Compound & Symmetry & Case & Functional & Remark & Result & observed \\
\hline
AlB2-type niobium diboride & P6/mmm, hexagonal & - & DFT (PBEsol) & - & lowest zone-centre optic mode frequency (negative when imaginary) 433.2 cm^-1 & - \\
tetragonal BaMnO$_2$S & P4/mmm, tetragonal & - & CHGNet 0.3.0 (machine-learned potential) & - & lowest zone-centre optic mode frequency (negative when imaginary) -91.70 cm^-1 & - \\
matlockite-type BaFBr & - & -2.4% uniaxial strain along [110] & DFT (PBEsol) & - & lowest zone-centre optic mode frequency (negative when imaginary) 72.21 cm^-1; average high-frequency dielectric constant 3.392; long-wavelength index of refraction (isotropic average) 1.842 & unstrained BaFBr (P4/nmm): refractive index = 1.724 (powder, at 589 nm, along c, grain immersion in white light) \\
orthorhombic PbGeO$_4$ & Cmmm, orthorhombic & - & SevenNet-0 (machine-learned potential) & - & lowest zone-centre optic mode frequency (negative when imaginary) 108.2 cm^-1 & - \\
trigonal Cd$_2$HgS$_2$Se & P3m1, trigonal & - & Stillinger-Weber (force field) & - & lowest zone-centre optic mode frequency (negative when imaginary) 33.82 cm^-1 & - \\
Sb$_2$SeTe$_2$ & - & atomically thin sheet, +2.4% biaxial strain in its plane & DFT (PBEsol) & - & lowest zone-centre optic mode frequency (negative when imaginary) 49.31 cm^-1 & - \\
rhombohedral hafnium zirconate (HfZrO$_4$) & R-3m, rhombohedral & at 4.5 GPa & DFT (PBEsol) & - & lowest zone-centre optic mode frequency (negative when imaginary) 112.8 cm^-1 & - \\
orthorhombic TaSbO$_5$ & Pmc2$_1$, orthorhombic & - & DFT (PBEsol) & - & lowest zone-centre optic mode frequency (negative when imaginary) 22.94 cm^-1 & - \\
Y2AgGa & P4/mmm & at 1.5 GPa & DFT (PBEsol) & - & lowest zone-centre optic mode frequency (negative when imaginary) 99.98 cm^-1 & - \\
monoclinic Cs$_2$PbSe$_3$ & C2/m, monoclinic & - & MACE-MPA-0+D3(BJ) (machine-learned potential) & - & lowest zone-centre optic mode frequency (negative when imaginary) 24.77 cm^-1 & - \\
trigonal CdZnTe$_2$ & P3m1, trigonal & -2% uniaxial strain along [11-20] & MACE-MPA-0 (machine-learned potential) & - & lowest zone-centre optic mode frequency (negative when imaginary) 34.05 cm^-1 & - \\
Cu3Au-type NbIr$_3$ & - & - & DFT (r2SCAN) & - & lowest zone-centre optic mode frequency (negative when imaginary) 135.4 cm^-1 & - \\
tetragonal PbSi$_3$ & P-4m2, tetragonal & on the lattice of SnSi3 & PET-OMAD-S (machine-learned potential) & - & lowest zone-centre optic mode frequency (negative when imaginary) 56.90 cm^-1 & - \\
orthorhombic GaAl$_2$B$_2$As$_5$ & Imm2, orthorhombic & -2% uniaxial strain along [100] & DFT (PBEsol) & - & lowest zone-centre optic mode frequency (negative when imaginary) 62.22 cm^-1 & - \\
trigonal YbMg$_2$SbBi & P3m1, trigonal & - & DFT (PBE) & - & lowest zone-centre optic mode frequency (negative when imaginary) 63.30 cm^-1 & - \\
rhombohedral InGaBi$_2$ & R-3m, rhombohedral & - & PET-MAD-S 1.6 (machine-learned potential) & - & lowest zone-centre optic mode frequency (negative when imaginary) 38.29 cm^-1 & - \\
rhombohedral HgZnTe$_2$ & R3m, rhombohedral & - & Stillinger-Weber (force field) & - & lowest zone-centre optic mode frequency (negative when imaginary) 45.26 cm^-1 & - \\
rhombohedral La$_2$Au$_4$AgIn & R-3m, rhombohedral & - & DFT (PBE) & doubtful: it relaxed to a cell whose proportions differ from the given one's by over 8% & lowest zone-centre optic mode frequency (negative when imaginary) 35.69 cm^-1 & - \\
rhombohedral NaBiO$_2$ & R-3m, rhombohedral & - & SevenNet-0 (machine-learned potential) & - & lowest zone-centre optic mode frequency (negative when imaginary) 30.26 cm^-1 & - \\
cubic tripotassium antimonide & Fm-3m, cubic & - & DFT (PBEsol) & - & lowest zone-centre optic mode frequency (negative when imaginary) 61.95 cm^-1 & - \\
orthorhombic Al$_3$AsSb$_2$ & Imm2, orthorhombic & on the lattice of Ga3AsSb2 & DFT (PBE) & - & lowest zone-centre optic mode frequency (negative when imaginary) 66.05 cm^-1 & - \\
ZnB4In & Pmmm & - & SevenNet-0 (machine-learned potential) & doubtful: it relaxed to a cell whose proportions differ from the given one's by over 8% & lowest zone-centre optic mode frequency (negative when imaginary) -109.2 cm^-1 & - \\
YAlN2 & P3m1 & - & PET-OMat-S (machine-learned potential) & - & lowest zone-centre optic mode frequency (negative when imaginary) 171.4 cm^-1 & - \\
trigonal Cd$_2$ZnSeTe$_2$ & P3m1, trigonal & -0.75% biaxial strain in the (0001) plane & Stillinger-Weber (force field) & - & lowest zone-centre optic mode frequency (negative when imaginary) 47.89 cm^-1 & - \\